Compound, Symmetry, Case, Method, Remark, Result, measured
tetragonal EuNi2Ru2B4, "P42, #77", -, PBE, -, formation energy per atom -0.4 eV/atom, -
monoclinic K2AgAuCl6, "C2/m, #12", -, "G0W0@r2SCAN, before the exciton", -, computed G₀W₀ quasiparticle gap (excitonic effects neglected) 0.97 eV, -
TmOBr, P4/nmm, -, PBE, 4f levels left out, computed E_g 4.5 eV, -
tetragonal Zn3As2, "P42/nmc, #137", -, DD-r2SCANH with spin-orbit coupling, -, difference between the lowest direct and fundamental band gaps (E_dir − E_g) in DD-r2SCANH 0.00 eV, -
orthorhombic K2PdSb2, "Cmcm, #63", -, r2SCAN, -, cell volume per atom 31 Å³ per atom, -
cubic ordered Na0.125Li0.875F, "Fm-3m, #225", -, HSE06, -, calculated density 2.67 g cm⁻³; decomposition energy ΔE_d (compound minus competing phases) 33 meV atom⁻¹, -
tetragonal ScZrBi, "I4/mmm, #139", -, r2SCAN, -, shear modulus μ 35 GPa; elastic modulus 91 GPa, -
tetragonal Zr3O4TeS, "I4mm, #107", -, HSE06, -, computed E_g 1.5 eV, -
monoclinic YAsP4, "P21/m, #11", -, r2SCAN, -, net spin moment 0.0 Bohr magnetons per atom, -
orthorhombic CsFeO2, "Ima2, #46", -, r2SCAN+U, -, cell volume per atom 19 Å³ per atom, -
tetragonal Eu2GeO4, "I4/mmm, #139", -, r2SCAN+rVV10, -, computed E_g 0.0 eV, -
orthorhombic GdBO3, "Pnma, #62", -, r2SCAN, -, maximum on-site magnetic moment 6.88 Bohr magnetons; volume magnetization μ_0M 0.00 T; energetic preference for ferromagnetism over the lowest-lying alternative ordering 0.0 meV per magnetic atom, "GdBO3 (C2/c): saturation moment per atom = 1.32 μB (powder, 2 K, magnetisation saturated in 9 T)"
LiMn2AsO6, P1, -, r2SCAN+U, -, cell volume per atom 10 Å³ per atom, -
gamma-Si3N4, -, -, the RPA on two polymorphs, -, random phase approximation correction to the energy above the starting structure 0.0 meV atom⁻¹; ΔE_RPA relative to the initial structure 0.0 meV atom⁻¹, -
cubic Ac2CdO4, "Fd-3m, #227", non-spin-polarized, r2SCAN, -, calculated density 7.57 g cm⁻³; cohesive energy (E_coh) 5.44 eV/atom, -
monoclinic V2O5, "Cc, #9", -, r2SCAN+rVV10, -, formation energy per atom -2.5 eV/atom, V2O5 (Pmmn): formation enthalpy = -373 kcal/mol (298 K)